Formula  Symmetry  System  Theory  Remark  Result  experiment
LaPtGa  P63/mmc  -  PBEsol+SOC  -  DOS near E_F (about ±0.2 eV) 0.717 states/eV per atom  -
KSrAs  F-43m  -  PBEsol  -  lowest optical-branch frequency at the BZ center (negative for an imaginary mode) 118.4 cm⁻¹; mean high-frequency relative permittivity 5.963; isotropically averaged refractive index n(λ → ∞) 2.442; optical anisotropy Δn (n_e − n_o) 0.000  -
PbCuRhTi  F-43m  -  PBEsol  -  lowest optical-branch frequency at the BZ center (negative for an imaginary mode) 100.5 cm⁻¹  -
Rh2CaBaGe2  P4mm  -  HSE06  doubtful: it includes the strain energy of another functional's geometry  formation energy -0.83 eV atom⁻¹  -
KNa2Bi  Fm-3m  -  PET-OMat-S (machine-learned potential)  -  formation energy -0.37 eV atom⁻¹  -
α-cristobalite aluminum orthophosphate  -  -  PBEsol  -  atomic volume 15.2 Å3/atom  AlPO4 (P3221): volume 12.88 Å³/atom (298 K, diffraction)
ordered Mg0.75Zn0.25O  P-6m2  -  CAM-B3LYP  -  calculated energy band gap 7.31 eV  -
TaZnGaMg  I-4m2  on the lattice of TaZnGaAl  SCAN  -  DOS near E_F (about ±0.2 eV) 0.715 states/eV per atom; average v_F 3.683 10⁵ m/s  -
rock-salt radium selenide  Fm-3m  -  PBEsol  without LO-TO splitting  highest Γ-point phonon frequency 94 cm⁻¹  -
ZnCd5Se2Te4  P3m1  -  r2SCAN  doubtful  lattice thermal conductivity parallel to c (300 K) 3.116 W m⁻¹ K⁻¹  -
B3PAsSb  P3m1  -  r2SCAN  without LO-TO splitting  highest Γ-point phonon frequency 760 cm⁻¹  -
Al6ZnSiN8  P-42m  -  PBEsol  -  G_VRH 115.2 GPa; E_VRH 290.1 GPa; elastic constant C11 299.2 GPa; elastic constant C12 153.4 GPa; elastic constant C13 158.5 GPa  -
gallium orthotantalate  Cmmm  ε_[010] = +1%, uniaxial  DD-RSH-CAM  -  calculated smallest direct gap 4.609 eV  -
P2SSe2  C2/m  -  LDA  -  calculated energy band gap 0.15 eV  -
Sn2LaBaGe2  P-3m1  -  PBEsol  without LO-TO splitting  highest Γ-point phonon frequency 171 cm⁻¹  -
zinc germanium dinitride  P63/mmc  -  PET-OMat-S (machine-learned potential)  without LO-TO splitting  highest Γ-point phonon frequency 894 cm⁻¹  ZnGeN2 (Pna21): highest zone-centre phonon 785.9 cm⁻¹ (single crystal, polarized micro-Raman)
ScSeCl  Pmmn  -  LDA  -  formation energy -2.02 eV atom⁻¹  -
elemental selenium  R-3  -  rev-vdW-DF2  doubtful  average nearest-neighbor distance 2.409 angstrom; cell parameter along the c axis 4.598 angstrom; minimum distance from Se to any other atom 2.409 angstrom  a = 11.362, c = 4.429 Å (rhombohedral Se6 (cyclohexaselenium), 293 K, X-ray diffraction)
Cd2Mg2SSe3  P3m1  under biaxial strain of +2% in the (11-20) plane, other dimensions fixed  PBEsol  -  lowest optical-branch frequency at the BZ center (negative for an imaginary mode) 33.12 cm⁻¹  -
Cu2KAs2  I4/mmm  -  LDA  -  calculated energy band gap 0.00 eV  -
GaAlCuO4  Imma  -  r2SCAN+D3(BJ)-ATM  doubtful: the cells may differ in a second way, such as a distortion that only some of them made, so their differences needn't come from the stated change  atomic volume 9.7 Å3/atom  -
ordered ZrW0.5Mo0.5  P4mm  -  r2SCAN  -  density 10.08 g/cc; average nearest-neighbor distance 2.811 angstrom; lattice constant a 3.223 angstrom; cell parameter along the c axis 7.328 angstrom; mean bond length between the Zr site and its 13 nearest neighbours 3.123 angstrom  -
AuAs  Cmcm  fixed AuSb cell  r2SCAN  -  average nearest-neighbor distance 2.619 angstrom; mean bond length between the As site and its 5 nearest neighbours 2.759 angstrom  -
V3Ge2Sn  P3m1  -  PBEsol+SOC  doubtful  DOS near E_F (about ±0.4 eV) 0.885 states/eV per atom; largest atomic spin magnetic moment 2.598 μ_B; magnitude of the largest atomic orbital magnetic moment 0.063 μ_B  -
ZnPtHfMg  F-43m  biaxially strained by -1.5% in the (001) plane  LDA (VWN)  -  DOS near E_F (about ±0.2 eV) 0.453 states/eV per atom; average v_F 4.215 10⁵ m/s  -
Al3Ni4Hf  P4/mmm  -  PET-OMat-S (machine-learned potential)  without LO-TO splitting  highest Γ-point phonon frequency 330 cm⁻¹  -
LaBiO4  C2/c  -  PBEsol  doubtful  static ε_r 18.0  -
ZnSrBaSi  R3m  -  PBEsol  without LO-TO splitting  highest Γ-point phonon frequency 300 cm⁻¹  -
InGa2N3  Imm2  -  SCAN0  -  calculated smallest direct gap 2.748 eV  -
MgSnAsP  I212121  -  r2SCAN  -  density 3.932 g/cc; average nearest-neighbor distance 2.557 angstrom; lattice constant a 5.955 angstrom; lattice parameter b 6.027 angstrom; cell parameter along the c axis 11.72 angstrom; mean bond length between the Sn site and its 4 nearest neighbours 2.570 angstrom  -
VMoS3Te  P3m1  -  LDA  -  atomic volume 18.2 Å3/atom  -
Ni2LaMgP2  P-3m1  -  MACE-MPA-0 (machine-learned potential)  -  formation energy -0.91 eV atom⁻¹  -